Computed values

Task: estimate the r2SCAN+rVV10 result for In5As3Se3 (Cm).
Answer: volume 28.8 Å³ per atom

Q: What does r²SCAN give for Hf3Si (P42/n, no. 86)?
A: The volume is 19.8 Å³ per atom.

Q: What does HSE06+D3 give for CdIn4Sb4S (R3m, no. 160)?
A: The volume is 31.8 Å³ per atom.

Q: What does r²SCAN give for tin(IV) selenide (Fdd2, no. 43)?
A: The volume is 36.0 Å³ per atom.
In experiments on SnSe2 (P-3m1), the volume is 25.64 Å³/atom (diffraction).